r²SCAN+U gives Li16Mn7WTe8O48 (P1) a formation energy of -1.78 eV per atom.
r2SCAN meta-GGA gives CrSc6La17O36 (P1) a formation energy of -3.63 eV per atom.
r2SCAN meta-GGA predicts that InSr2F7 (P2_1/c) has a formation energy of -3.70 eV per atom.
r2SCAN meta-GGA predicts that kesterite CZGS has a formation energy of -0.57 eV per atom.
r²SCANh gives Mg8HgCd3S12 (P1) a formation energy of -1.35 eV per atom.
r²SCAN+rVV10 gives Mn2TeO6 (P42/mnm) a formation energy of -1.72 eV per atom.
r2SCAN meta-GGA predicts that Ti8CN7 (Fm-3m) has a formation energy of -1.84 eV per atom.
r²SCAN+rVV10 gives γ-diindium triselenide a formation energy of -0.67 eV per atom. When In2Se3 (hexagonal) is measured, the formation enthalpy is -326.4 kJ/mol, or -0.6766 eV/atom (298 K).
r2SCAN meta-GGA predicts that In3Ni2Y3 (P-62m) has a formation energy of -0.54 eV per atom.
r2SCAN meta-GGA gives Zr7CoO16 (P1) a formation energy of -3.34 eV per atom.
HSE06+D3 gives Cd4TeSe2S (I-42m) a formation energy of -0.64 eV per atom.
r2SCAN meta-GGA predicts that CdIr (Pm-3m) has a formation energy of 0.30 eV per atom.
r2SCAN meta-GGA predicts that InSr2Ge3 (Pnma) has a formation energy of -0.58 eV per atom.
r2SCAN meta-GGA gives Ru4Sc11 (Fm-3m) a formation energy of -0.41 eV per atom.
r2SCAN meta-GGA gives Bi2Ca3O (Pbam) a formation energy of -1.63 eV per atom.
r²SCAN+rVV10 predicts that In2ZnAg2S5 (C222_1) has a formation energy of -0.62 eV per atom.
r²SCAN+D4 predicts that YLiI4 (P2/m) has a formation energy of -1.54 eV per atom.
r2SCAN meta-GGA gives NbMg2N3 (C2/c) a formation energy of -1.24 eV per atom.
r²SCAN+rVV10 gives PbHfS3 (Pnma) a formation energy of -1.37 eV per atom.
HSE06 hybrid DFT predicts that scandium tellurate (P321) has a formation energy of -2.57 eV per atom.
r2SCAN meta-GGA predicts that InMgY3 (Cmcm) has a formation energy of -0.33 eV per atom.
r2SCAN meta-GGA gives Mg2BaN2 (P-3m1) (spin-unpolarized) a formation energy of -0.75 eV per atom.
r²SCAN+rVV10 gives ZrTiO4 (P2/c) (no spin) a formation energy of -3.61 eV per atom. When ZrTiO4 (alloy, Pbcn) is measured, the formation enthalpy is -2024 kJ/mol, or -3.496 eV/atom (298.15 K, oxide-melt solution calorimetry).
r2SCAN meta-GGA gives Ag16Cd7Ge8TcTe8Se24 (Cm) a formation energy of -0.28 eV per atom.